Computed values

| crystal | space group | system | method | theoretical lowest direct band-gap energy E_dir [eV] | observed |
|---|---|---|---|---|---|
| silver aluminum chloride AgAlCl4 | C2/m, #12 | - | PBE+D3 | 3.315 | - |
| HInO2 | Pmn21, #31 | - | HSE06@PBE | 3.635 | optical gap = 3.7 eV (at an unstated temperature, by diffuse reflectance, on a powder) |
| yttrium scandium aluminum nitride YScAlN3 | P3m1, #156 | - | DFT-LDA | 1.331 | - |
| zinc-blende CuCl | F-43m | (110) surface, 5.6 Å film | HSE06 hybrid DFT | 3.205 | bulk CuCl (F-43m): band gap = 3.4 eV (direct) |
| tungsten titanium molybdenum sulfide WTiMoS6 | Cm, #8 | two-dimensional crystal, 1 layer | optB88-vdW | 0.323 | - |
| quartz-type GeO2 | - | (0001) surface, 5.7 Å film | RPBE | 2.295 | bulk GeO2 (hexagonal, quartz type, P3121): band gap = 6.6 eV |
| ordered KCl0.5Br0.5 | R-3m, #166 | (11-20) surface, 4.5 Å film | GGA-PBE | 4.323 | - |
| FeAsS | P21/c | - | HSE06 hybrid DFT | 1.757 | band gap = 0.78 eV |
| α-Bi2O3 | - | (100) surface, 10.8 Å film | r2SCAN+rVV10 | 3.001 | bulk Bi2O3 (β, tetragonal, P-421c): band gap = 2.58 eV |
| zinc-blende GaSb | F-43m | (110) surface, 8.6 Å film | GGA-PBE | 1.086 | bulk GaSb (F-43m): band gap = 0.8 eV (80 K, optical absorption edge) |
| ordered Cd0.5Zn0.5Se | R3m, #160 | (11-20) surface, 16.8 Å film | HSE06@PBE | 1.942 | bulk Cd0.5Zn0.5Se (alloy, F-43m): band gap = 2.1 eV (experimental value quoted from Adachi's 2009 compilation) |
| cesium sulfide Cs2S3 | Cmc21, #36 | (100) surface, 15.1 Å film | r2SCAN meta-GGA | 1.757 | - |
| hafnon (HfO4Si) | - | (110) surface, 4.7 Å film | GGA-PBEsol | 4.015 | - |
| copper indium oxide CuInO2 | R3m, #160 | (11-20) surface, 3.4 Å film | GGA-PBEsol | 0.972 | - |
| indium gallium selenide InGaSe3 | R3m, #160 | two-dimensional crystal, 1 layer | DFT-LDA | 0.350 | - |
| aluminum antimonide AlSb | - | (110) surface, 13.1 Å film | optB86b-vdW | 1.231 | bulk AlSb (zincblende, F-43m): smallest direct gap = 2.3 eV (295 K, critical point E0, electroreflectance) |